{"formula": "tetragonal HfIrIn5", "sg": "#123", "xc": "DFT-r2SCAN", "elastic constant C33 [GPa]": 142.9, "elastic constant C44 [GPa]": 28.07, "Poisson's ratio (Hill average)": 0.353, "longitudinal speed of sound in a polycrystal [km/s]": 3.692, "transverse speed of sound in a polycrystal [km/s]": 1.760, "elastic Debye temperature [K]": 211.3}
{"formula": "orthorhombic ordered Ta0.5Nb0.5N", "sg": "#44", "case": "-1% equibiaxial strain in (001)", "xc": "vdW-DF2", "hole mass (harmonic mean over directions) [m_e]": 0.181, "energy relative to the unstrained cell [meV/atom]": 5.213, "mean in-plane stress, positive in tension [GPa]": -7.343}
{"formula": "rhombohedral Pt3Mn4", "sg": "#146", "xc": "AM05", "remark": "not the ground state; doubtful: it includes the strain energy of another functional's geometry", "formation energy [eV/atom]": 0.0}
{"formula": "cubic VCo2Ge", "sg": "#225", "xc": "PET-OMat-S (machine-learned potential)", "formation energy [eV/atom]": -0.2}
{"formula": "trigonal Hf3SnS7Se", "sg": "#156", "xc": "SCAN", "remark": "doubtful: it includes the strain energy of another functional's geometry", "formation energy [eV/atom]": -1.4}
{"formula": "MnSn4", "sg": "Fmmm", "xc": "DFT-PBEsol", "calculated band gap [eV]": 0.0}
{"formula": "monoclinic Cr3Ru7", "sg": "#12", "xc": "DFT-PBEsol", "formation energy [eV/atom]": 0.1}
{"formula": "tetragonal Ba2NiO2F2", "sg": "#139", "xc": "r2SCAN+SOC", "magnetic moment [μB/atom]": 0.2}
{"formula": "tetragonal Zr2WSi2", "sg": "#127", "case": "+1.6% equibiaxial strain in (001)", "xc": "DFT-PBEsol", "volume [Å³/atom]": 17}
{"formula": "Nb2WSi3C6", "sg": "P3m1", "case": "+2% uniaxial strain along [1-100], other dimensions held", "xc": "PET-OMAD-S (machine-learned potential)", "energy relative to the unstrained cell [meV/atom]": 4.787, "uniaxial stress, positive in tension [GPa]": 6.336}
{"formula": "cubic TlPbBr3", "sg": "#221", "xc": "DFT-PBEsol", "remark": "doubtful", "electron effective mass [m_e]": 0.58}
{"formula": "UCoGa", "sg": "P-62m", "case": "+2.4% biaxial strain in the (0001) plane", "xc": "DFT (LDA)", "magnetic moment [μB/atom]": 0.3, "observed": "unstrained UCoGa (P-62m): saturation moment per atom = 0.2167 μB (spontaneous magnetization)"}